First-principles data

According to DFT-HSE06, MgSb<sub>2</sub>Sr<sub>2</sub> (Cmc2<sub>1</sub>) has a unit cell dimension a of 4.769 angstrom, a cell parameter along the b axis of 17.85 angstrom, a unit-cell edge length c of 8.032 angstrom, a ρ of 4.303 g/cc, an average nearest-neighbor distance of 3.050 angstrom and a minimum first-shell distance around Sb of 2.837 angstrom. At the DFT-PBEsol level, ClF<sub>5</sub>Pb<sub>2</sub> (I4mm) shows a unit cell dimension a of 6.263 angstrom, a unit-cell edge length c of 9.919 angstrom, a ρ of 4.651 g/cc and an average nearest-neighbor distance of 2.182 angstrom. At the DFT-r2SCAN level, Al<sub>2</sub>As<sub>2</sub>InP (Imm2) shows a unit cell dimension a of 4.068 angstrom, a cell parameter along the b axis of 12.15 angstrom, a unit-cell edge length c of 5.751 angstrom, a ρ of 4.084 g/cc, an average nearest-neighbor distance of 2.425 angstrom and a minimum first-shell distance around Al of 2.363 angstrom. According to DFT-PBEsol, CrB4 (Pnnm) has a unit cell dimension a of 4.683 angstrom, a cell parameter along the b axis of 5.448 angstrom, a unit-cell edge length c of 2.826 angstrom, a ρ of 4.387 g/cc and an average nearest-neighbor distance of 1.787 angstrom. In experiments on it, a = 4.747, b = 5.48, c = 2.868 Å (single crystal, single-crystal X-ray diffraction, on the paper's own axes) and the density is 4.25 g/cm³ (orthorhombic). According to DFT-r2SCAN, BaN<sub>2</sub>Zr (P4/nmm) (at p = 8 GPa) has a unit cell dimension a of 4.101 angstrom, a unit-cell edge length c of 8.138 angstrom, a ρ of 6.227 g/cc, an average nearest-neighbor distance of 2.184 angstrom, a minimum first-shell distance around N of 1.969 angstrom and a largest N–ligand distance in the first coordination shell of 2.175 angstrom. When BaN2Zr (P4/nmm) at ambient pressure is measured, a = 4.161, c = 8.392 Å (powder, diffraction). At the r2SCAN+D3(BJ) level, rhombohedral S<sub>2</sub>W (uniaxial strain ∥ [11-20]: +1%) shows a unit cell dimension a of 3.173 angstrom, a unit-cell edge length c of 18.52 angstrom, a ρ of 7.602 g/cc, an average nearest-neighbor distance of 2.402 angstrom, a minimum first-shell distance around W of 2.402 angstrom and a largest W–ligand distance in the first coordination shell of 2.411 angstrom. As measured, unstrained S2W (3R, R3m) has a = 3.16, c = 18.45 Å and a density of 7.73 g/cm³. At the DFT-HSE06 level, LiNaSe<sub>3</sub>Zr (C2/m) shows a unit cell dimension a of 6.860 angstrom, a cell parameter along the b axis of 11.68 angstrom, a unit-cell edge length c of 7.062 angstrom, a ρ of 4.423 g/cc, an average nearest-neighbor distance of 2.736 angstrom and a lattice angle β of the conventional cell of 108.1 deg. According to DFT-r2SCAN, HgZn3STe3 (R3m) has a unit cell dimension a of 4.278 angstrom, a unit-cell edge length c of 42.18 angstrom, a ρ of 6.049 g/cc and an average nearest-neighbor distance of 2.560 angstrom. According to DFT-PBEsol, Ni<sub>2</sub>ScSi<sub>2</sub> (Fmmm) has a unit cell dimension a of 5.332 angstrom, a cell parameter along the b axis of 5.340 angstrom, a unit-cell edge length c of 9.526 angstrom, a ρ of 5.351 g/cc, an average nearest-neighbor distance of 2.382 angstrom and an average distance from Sc to its 16 nearest neighbors of 2.972 angstrom. At the DFT-r2SCAN level, Ba<sub>2</sub>IrO<sub>4</sub> (I4/mmm) (+0.5% biaxial strain parallel to (110)) shows a unit cell dimension a of 4.013 angstrom, a unit-cell edge length c of 13.42 angstrom, a ρ of 8.156 g/cc, an average nearest-neighbor distance of 2.222 angstrom, a minimum first-shell distance around Ba of 2.703 angstrom and a largest Ba–ligand distance in the first coordination shell of 2.852 angstrom. When unstrained Ba2IrO4 (K2NiF4-type layered perovskite, tetragonal, I4/mmm) is measured, a = 4.03, c = 13.333 Å. At the DFT-r2SCAN level, MgCdHg4Te6 (P3m1) (+1% biaxial strain in the (0001) plane) shows a unit cell dimension a of 4.686 angstrom, a unit-cell edge length c of 22.46 angstrom, a ρ of 6.626 g/cc, an average nearest-neighbor distance of 2.842 angstrom, a minimum first-shell distance around Te of 2.808 angstrom and a largest Te–ligand distance in the first coordination shell of 2.868 angstrom. According to DFT-r2SCAN, stannite-type CdCu<sub>2</sub>GeTe<sub>4</sub> has a unit cell dimension a of 6.182 angstrom, a unit-cell edge length c of 12.00 angstrom, a ρ of 5.958 g/cc, an average nearest-neighbor distance of 2.614 angstrom and an average distance from Cu to its 4 nearest neighbors of 2.572 angstrom. When it is measured, a = 6.114 Å (tetragonal, XRD) and the density is 6.05 g/cm³ (tetragonal).